[SevenNet-0+D3(BJ) (machine-learned potential)] La₂GeSiO₇ (Cm): bulk modulus B = 105 GPa
[GFN1-xTB (tight binding)] In3P2As (P3m1): bulk modulus B = 62 GPa
[DFT-LDA] tungsten disulfide (WS₂) (P6₃/mmc), with the lattice vectors of WSe₂: bulk modulus B = 24 GPa [experimental value: unstrained WS2 (P63/mmc): bulk modulus 61 GPa]
[SevenNet-0+D3(BJ) (machine-learned potential)] Cu₂GaAlO₄ (P3̄m1): bulk modulus B = 173 GPa
[r²SCAN] B2 ruthenium aluminide, with the lattice vectors of RuSi: bulk modulus B = 298 GPa [experimental value: unstrained RuAl (Pm-3m): bulk modulus 208 GPa]
[AM05] MgZr₂As₃Cl (P4/mmm): bulk modulus B = 87 GPa
[PET-OMAD-S+D3(BJ) (machine-learned potential)] Al₂PAs (R3m): bulk modulus B = 80 GPa
[SevenNet-l3i5 (machine-learned potential)] Ga₄PAsSb₂ (R3m): bulk modulus B = 50 GPa
[Stillinger-Weber (force field)] HgZnSSe (Pmm2): bulk modulus B = 70 GPa
[GFN1-xTB (tight binding)] BN (Fm-3m): bulk modulus B = 374 GPa [experimental value: BN (zinc blende, F-43m): bulk modulus 400 GPa (300 K)]
[PET-OMat-S (machine-learned potential)] titanium orthosilicate (TiSiO₄) (F4̄3m): bulk modulus B = 112 GPa
[PET-OMat-S (machine-learned potential)] Li₅GaN₂Te (P4/mmm): bulk modulus B = 37 GPa
[GGA-PBE] ScGa₄AlN₆ (Cm): bulk modulus B = 168 GPa
[GGA-PBEsol] hexagonal cadmium telluride: bulk modulus B = 41 GPa [experimental value: CdTe (phase not stated): bulk modulus 44.5 GPa (4 K, adiabatic)]
[PET-OMAD-S (machine-learned potential)] W₂TiVO₈ (Cmm2): bulk modulus B = 253 GPa
[PET-MAD-S 1.6 (machine-learned potential)] hafnium monosilicide (HfSi) (Cmmm), with the lattice vectors of TiSi: bulk modulus B = 217 GPa
[rev-vdW-DF2] WMoSe₄ (P6̄m2): bulk modulus B = 50 GPa
[GGA-PBEsol] rhodium (Rh): bulk modulus B = 297 GPa [experimental value: bulk modulus 270.4 GPa (298 K, isothermal)]
[MACE-MPA-0 (machine-learned potential)] InAl₃Se₆ (Cm): bulk modulus B = 52 GPa
[PET-OMat-S (machine-learned potential)] Pd2PSb2Br (P21): bulk modulus B = 81 GPa
[GGA-PBE] Mg₃BIn (Pm3̄m): bulk modulus B = 49 GPa
[DFT-LDA] SiGe (P63/mmc): bulk modulus B = 84 GPa
[GGA-PBEsol] Ru₃Pt (Pm3̄m), with the lattice vectors of Fe₃Pt: bulk modulus B = 548 GPa
[GGA-PBEsol] FePI (Pmn2₁): bulk modulus B = 104 GPa
[PET-MAD-S 1.6 (machine-learned potential)] TaRu11 (R32): bulk modulus B = 254 GPa
[GFN1-xTB (tight binding)] niobium disulfide (NbS₂) (P3̄m1): bulk modulus B = 80 GPa [experimental value: NbS2 (3-layer polytype, R3m): bulk modulus 57 GPa (powder X-ray diffraction in a diamond anvil cell to 14 GPa)]
[MACE-MPA-0 (machine-learned potential)] RuCoRh (P3m1): bulk modulus B = 266 GPa
[MACE-MPA-0 (machine-learned potential)] TiCrC (P3m1): bulk modulus B = 193 GPa
[PET-OMat-S (machine-learned potential)] Fe₃GaN (Pm3̄m): bulk modulus B = 142 GPa
[SevenNet-0 (machine-learned potential)] Sr2SnNbO6 (P4/mmm): bulk modulus B = 140 GPa
[GGA-PBE] aluminum (Al): bulk modulus B = 79 GPa [experimental value: bulk modulus 75 GPa (pure, soft)]
[PET-OMat-S (machine-learned potential)] Bi3V3N8 (Pm): bulk modulus B = 55 GPa